formula & space group & case & method & remark & highest zone-center phonon frequency [cm-1] & measured \\
\hline
Zr3Co3Ge2Si & P-6 & - & SevenNet-l3i5 (machine-learned potential) & without LO-TO splitting & 363 & - \\
GeBi4Te7 & P-3m1 & -0.75% uniaxial strain along [1-100] & GFN1-xTB (tight binding) & without LO-TO splitting & 195 & - \\
GaBN$_{2}$ & R3m, rhombohedral & - & WC & without LO-TO splitting & 1092 & - \\
HfSeTe & P2/m & +2.4% uniaxial strain along [100] & MACE-MPA-0+D3(BJ) (machine-learned potential) & without LO-TO splitting & 192 & - \\
Bi$_{2}$Te$_{2}$S & - & sheet, +2.4% uniaxial strain along a shortest lattice vector & GGA-PBE & without LO-TO splitting & 214 & - \\
HfGeO$_{4}$ (hafnium germanate) & I$\bar{4}$m2, tetragonal & at 6 GPa & GGA-PBEsol & doubtful; without LO-TO splitting & 784 & - \\
B2 LaMg & - & +0.5% biaxial strain in the (110) plane & GGA-PBE & without LO-TO splitting & 194 & - \\
alpha-quartz silicon(IV) oxide & - & - & GGA-PBEsol & without LO-TO splitting & 1141 & highest zone-centre phonon = 1157 cm⁻¹ (1.5 K, infrared reflectivity fit) \\
gamma-titanium monoaluminide & - & -1% uniaxial strain along [100] & MACE-MPA-0 (machine-learned potential) & without LO-TO splitting & 270 & - \\
Pb$_{2}$TiMnO$_{6}$ & P4/mmm, tetragonal & - & PET-OMat-S (machine-learned potential) & without LO-TO splitting & 623 & - \\
L12 Ni$_{3}$Ge & - & on the lattice of Ni3Si & MACE-MPA-0 (machine-learned potential) & without LO-TO splitting & 304 & - \\
Sb$_{2}$SeTe$_{2}$ & - & sheet & PET-OMat-S (machine-learned potential) & without LO-TO splitting & 176 & - \\
GeSi$_{2}$ & P$\bar{3}$m1, trigonal & +2.4% uniaxial strain along [1-100], other dimensions held & GGA-PBEsol & without LO-TO splitting & 481 & - \\
KLiPdBr$_{4}$ & Pmmm, orthorhombic & - & PET-MAD-S 1.6 (machine-learned potential) & without LO-TO splitting & 255 & - \\
K$_{4}$CdP$_{2}$ & R$\bar{3}$m, rhombohedral & +3% uniaxial strain along [0001], other dimensions held & LDA & without LO-TO splitting & 339 & unstrained K4CdP2 (R-3m): highest zone-centre phonon = 355 cm⁻¹ (powder, far-infrared absorption) \\
ε-elemental iron & - & - & optB88-vdW & without LO-TO splitting & 399 & - \\